Ca2 Ga1 Sn1 (Amm2) was studied in PBE+D3(BJ), where its near-Fermi-level density of states (DOS, window half-width ≈ 0.2 eV) equals 0.319 states/eV per atom and its average Fermi velocity equals 4.401 10⁵ m/s.
Nb1 S2 (P6_3/mmc) was studied in PBE+D3(BJ), where its near-Fermi-level density of states (DOS, window half-width ≈ 0.2 eV) equals 0.851 states/eV per atom, its intraband plasma frequency ω_p (isotropic average) equals 3.361 eV, its ω_p (basal plane) equals 3.654 eV, its intraband plasma frequency ω_p (E ∥ c) equals 2.681 eV, its product of resistivity and electron mean free path, averaged over directions equals 13.68 10⁻¹⁶ Ω m² and its in-plane ρλ product equals 10.89 10⁻¹⁶ Ω m².
Within GGA-PBE, Fe1 Ru1 (P4/mmm) (remark: doubtful) is found to have a near-Fermi-level density of states (DOS, window half-width ≈ 0.2 eV) of 1.425 states/eV per atom and an average Fermi velocity of 4.260 10⁵ m/s.
Within GGA-PBE, Co3 Si4 Zr1 (Pmm2) is found to have a near-Fermi-level density of states (DOS, window half-width ≈ 0.2 eV) of 0.548 states/eV per atom, an electron spin polarization in an energy window around E_F of -8.29 % and a largest single-site spin moment (m_max) of 0.249 μ_B.
Within GGA-PBEsol, Co2 Pd1 Si6 (P-3m1) is found to have a near-Fermi-level density of states (DOS, window half-width ≈ 0.2 eV) of 0.259 states/eV per atom.
CuInO2 (P4mm) (at 16 GPa) was studied in GGA-PBEsol, where its near-Fermi-level density of states (DOS, window half-width ≈ 0.2 eV) equals 0.253 states/eV per atom and its average Fermi velocity equals 6.248 10⁵ m/s.
Within GGA-PBE, NbVN2 (P3m1) (remark: doubtful: the average over energy may be far from the value at the Fermi level itself, and can even change the other way) is found to have a near-Fermi-level density of states (DOS, window half-width ≈ 0.2 eV) of 0.565 states/eV per atom.
Within GGA-PBE, C1 Si1 (P6_3/mmc) is found to have a near-Fermi-level density of states (DOS, window half-width ≈ 0.2 eV) of 0.115 states/eV per atom and an E − E(P3m1) of 783.1 meV/atom.
A nanosheet of S4 Ti1 V1 (on the lattice of HfVS4) was studied in GGA-PBEsol, where its near-Fermi-level density of states (DOS, window half-width ≈ 0.2 eV) equals 0.520 states/eV per atom, its electron spin polarization in an energy window around E_F equals 82.96 % and its largest single-site spin moment (m_max) equals 0.935 μ_B.
half-Heusler NiMnSb (F-43m) (at 5 GPa) was studied in GGA-PBEsol, where its near-Fermi-level density of states (DOS, window half-width ≈ 0.2 eV) equals 0.248 states/eV per atom, its average Fermi velocity equals 7.978 10⁵ m/s, its electron spin polarization in an energy window around E_F equals 82.45 %, its largest single-site spin moment (m_max) equals 3.570 μ_B, its intraband plasma frequency ω_p (isotropic average) equals 5.354 eV and its product of resistivity and electron mean free path, averaged over directions equals 15.01 10⁻¹⁶ Ω m². Measurements on NiMnSb (F-43m) find a plasma energy of 4.46 eV (film, 300 K, IR reflectance). Measurements on NiMnSb (half-Heusler, F-43m) at ambient pressure find an ordered moment of 3.85 μB (for Mn, spin moment only, XMCD sum rules).
rock-salt ZrN (Fm-3m) was studied in r²SCAN, where its near-Fermi-level density of states (DOS, window half-width ≈ 0.2 eV) equals 0.323 states/eV per atom, its average Fermi velocity equals 10.48 10⁵ m/s, its shear modulus (VRH average) equals 159.4 GPa, its Young's modulus (Voigt–Reuss–Hill average) equals 398.1 GPa, its elastic tensor component C11 equals 560.5 GPa and its elastic tensor component C12 equals 116.1 GPa. Experiment gives it a shear modulus of 160 GPa, a Young's modulus of 510 GPa (fcc), a C11 of 471 GPa (295 K, neutron scattering) and a C12 of 88 GPa (rock salt).
YRe2SiC (Cmcm) (+3.6% shear strain between [010] and [001]) was studied in GGA-PBEsol, where its near-Fermi-level density of states (DOS, window half-width ≈ 0.2 eV) equals 0.412 states/eV per atom, its E_strained − E_unstrained equals 5.372 meV/atom and its σ_shear equals 2.963 GPa.
W2PtNi (Pmmm) (+0.5% biaxial strain in the (001) plane) was studied in GGA-PBE, where its near-Fermi-level density of states (DOS, window half-width ≈ 0.2 eV) equals 0.822 states/eV per atom, its average Fermi velocity equals 3.478 10⁵ m/s, its E_strained − E_unstrained equals 1.333 meV/atom and its mean in-plane stress σ_∥ (positive = tensile) equals 2.816 GPa.
Within rev-vdW-DF2, Nb1 S3 Se1 W1 (P3m1) (-1.2% biaxial strain in the (0001) plane) (remark: doubtful: the average over energy may be far from the value at the Fermi level itself, and can even change the other way) is found to have a near-Fermi-level density of states (DOS, window half-width ≈ 0.2 eV) of 0.445 states/eV per atom.
Ni1 Pt3 Si2 V2 (Pm) was studied in GGA-PBE, where its near-Fermi-level density of states (DOS, window half-width ≈ 0.2 eV) equals 0.778 states/eV per atom, its electron spin polarization in an energy window around E_F equals 5.45 % and its largest single-site spin moment (m_max) equals 0.957 μ_B.
Au1 Pd1 (R-3m) (+1.5% biaxial strain in the (0001) plane) was studied in GGA-PBEsol, where its near-Fermi-level density of states (DOS, window half-width ≈ 0.2 eV) equals 0.667 states/eV per atom, its average Fermi velocity equals 4.908 10⁵ m/s, its E_strained − E_unstrained equals 5.645 meV/atom and its mean in-plane stress σ_∥ (positive = tensile) equals 3.700 GPa.
beta1-Ni3Si (+3.6% biaxial strain in the (111) plane, other dimensions held) was studied in r²SCAN (remark: doubtful), where its near-Fermi-level density of states (DOS, window half-width ≈ 0.2 eV) equals 0.459 states/eV per atom.
Within DFT-LDA, ordered Hf0.5Zr0.25Ti0.25N (Cmmm) (at 2 GPa) is found to have a near-Fermi-level density of states (DOS, window half-width ≈ 0.2 eV) of 0.348 states/eV per atom.
SnZnTe2 (P-6m2) was studied in DFT-LDA, where its near-Fermi-level density of states (DOS, window half-width ≈ 0.2 eV) equals 0.228 states/eV per atom.
Within DFT-LDA, rock-salt ScS (-1% biaxial strain in the (001) plane) is found to have a near-Fermi-level density of states (DOS, window half-width ≈ 0.2 eV) of 0.530 states/eV per atom and an average Fermi velocity of 7.187 10⁵ m/s.
Ca1 In2 Si2 (P4mm) (+1% biaxial strain in the (001) plane) was studied in r²SCAN (remark: doubtful), where its near-Fermi-level density of states (DOS, window half-width ≈ 0.2 eV) equals 0.162 states/eV per atom.
Nb2Cr2CN (P4mm) (-2.25% biaxial strain in the (001) plane, other dimensions held) was studied in GGA-PBEsol, where its near-Fermi-level density of states (DOS, window half-width ≈ 0.2 eV) equals 0.360 states/eV per atom, its E_strained − E_unstrained equals 29.27 meV/atom and its mean in-plane stress σ_∥ (positive = tensile) equals -19.85 GPa.
Within DFT-LDA, B27 FeB is found to have a near-Fermi-level density of states (DOS, window half-width ≈ 0.2 eV) of 0.766 states/eV per atom, an electron spin polarization in an energy window around E_F of -75.06 % and a largest single-site spin moment (m_max) of 1.204 μ_B. In the lab, it shows an ordered moment of 1.1 μB (for Fe, 4 K, magnetisation).
rock-salt TiN (Fm-3m) was studied in LDA (VWN), where its near-Fermi-level density of states (DOS, window half-width ≈ 0.2 eV) equals 0.406 states/eV per atom and its average Fermi velocity equals 7.248 10⁵ m/s.
1T-TiSe2 (+1.5% biaxial strain in the (0001) plane, other dimensions held) was studied in PBE+D2, where its near-Fermi-level density of states (DOS, window half-width ≈ 0.2 eV) equals 0.301 states/eV per atom and its average Fermi velocity equals 3.834 10⁵ m/s.
TaW4Nb3 (Cmmm) (+2.25% shear strain between [001] and [010]) was studied in GGA-PBEsol, where its near-Fermi-level density of states (DOS, window half-width ≈ 0.2 eV) equals 0.665 states/eV per atom, its E_strained − E_unstrained equals 2.939 meV/atom and its σ_shear equals 2.540 GPa.
Within SCAN, ordered PtPdGe0.5Si0.5 (Pmmm) is found to have a near-Fermi-level density of states (DOS, window half-width ≈ 0.2 eV) of 0.285 states/eV per atom.
Within GGA-PBEsol, C1 N1 Zr2 (R-3m) is found to have a near-Fermi-level density of states (DOS, window half-width ≈ 0.2 eV) of 0.266 states/eV per atom.
As3 Bi1 In3 P1 (Amm2) (on the lattice of TlIn3PAs3) was studied in GGA-PBE, where its near-Fermi-level density of states (DOS, window half-width ≈ 0.2 eV) equals 0.211 states/eV per atom.
Within PW91, Pd2GeBi (Cm) (-0.5% uniaxial strain along [100]) is found to have a near-Fermi-level density of states (DOS, window half-width ≈ 0.2 eV) of 0.352 states/eV per atom.
Within DFT-LDA, Sm-type Li is found to have a near-Fermi-level density of states (DOS, window half-width ≈ 0.2 eV) of 0.502 states/eV per atom and an average Fermi velocity of 7.567 10⁵ m/s.
Within SCAN, Mo1 Ti1 (Cmmm) is found to have a near-Fermi-level density of states (DOS, window half-width ≈ 0.2 eV) of 1.147 states/eV per atom and an average Fermi velocity of 4.493 10⁵ m/s.